Formula & Symmetry & Case & Theory & Calculated energy band gap [eV] & expt. \\
\hline
CGe7 & Pmm2 & +2% biaxial strain in the (010) plane & optB88-vdW & 0.00 & - \\
C18H16N4O2 & P-1 & - & HSE06+D3(BJ) & 2.38 & - \\
AlB2 & P6/mmm & - & GW (G0W0@PBEsol) & 0.00 & - \\
MnRuIr4 & P2/m & - & DFT-LDA & 0.00 & - \\
ZnSbP & R3m & on the lattice of HgSbP & DFT-LDA & 0.00 & - \\
CPb2Si11 & Imm2 & - & HSE06 hybrid DFT & 0.00 & - \\
Al2I6Sn & R3 & - & DFT-LDA & 1.99 & - \\
CdCr2VO6 & R3 & R3 order with 12% unlike pairs & r2SCAN meta-GGA & 0.00 & - \\
MgZn3SeTe3 & R3m & - & GW (G0W0@r²SCAN) & 2.69 & - \\
Ag5In4Ni & C2/m & - & r²SCAN+SOC & 0.00 & - \\
ZrCo5NiGe6 & Cmm2 & -1% biaxial strain in the (010) plane & PBEsol+DMFT & 0.00 & - \\
BaSrSe2O8 & P-3m1 & on the lattice of BaSrS2O8 & DD-r²SCANH & 8.22 & - \\
MgGeN2 & R-3m & +1% uniaxial strain along [1-100] & r2SCAN meta-GGA & 2.98 & MgGeN2 (Pna21): band gap 4.28 eV (film, optical transmittance) \\
Sr2CoPd3Ga4 & P-4m2 & - & r2SCAN meta-GGA & 0.00 & - \\
MgPb5SeTe5 & P3m1 & - & r2SCAN meta-GGA & 0.86 & - \\
RbAu2As & Cmcm & on the lattice of CsAu2As & DFT (PBEsol) & 0.81 & - \\
CsCdAlP2 & C2/m & - & HSE06 hybrid DFT & 1.75 & - \\
SiH8 & I-4m2 & - & rev-vdW-DF2 & 7.09 & - \\
AsMnNa & P4/nmm & at 4.5 GPa & BLYP & 0.00 & - \\
Br2Cr2OS & Pmmn & at 1.5 GPa & HSE06 hybrid DFT & 2.09 & - \\
LiAgPb2Cl6 & R3 & - & MS1 & 3.56 & - \\
In3S4 & Fd-3m & +1% uniaxial strain along [001] & r2SCAN meta-GGA & 0.00 & - \\
CdN2Si & I-42d & -2.4% biaxial strain in the (001) plane & HSE06 hybrid DFT & 3.14 & - \\
AuBr2CsI & I4/mmm & - & SCAN & 0.94 & - \\
Ag5Ni3 & P2/m & - & HSE03 & 0.00 & - \\
Ba2O6SnZr & P4/mmm & - & r²SCAN+rVV10 & 4.07 & BaZr0.5Sn0.5O3 (alloy, Pm-3m): band gap 4.2 eV (UV-vis diffuse reflectance at room temperature) \\
CuP4Pd3Sr2 & P-4m2 & +3% biaxial strain in the (001) plane, other dimensions held & MS1 & 0.00 & - \\
BiHfMg & P4/nmm & - & SG4 & 0.00 & - \\
BeS3Se2Zn4 & I-4m2 & - & DD-r²SCANH & 3.78 & - \\
BaCa2I6 & P-31m & at 1 GPa & DSH & 5.40 & - \\
LaMg2Sb3Zn & P63/mmc & - & DFT (PBEsol) & 0.33 & - \\
Na2InBiI6 & R3 & - & LDA (VWN) & 1.57 & - \\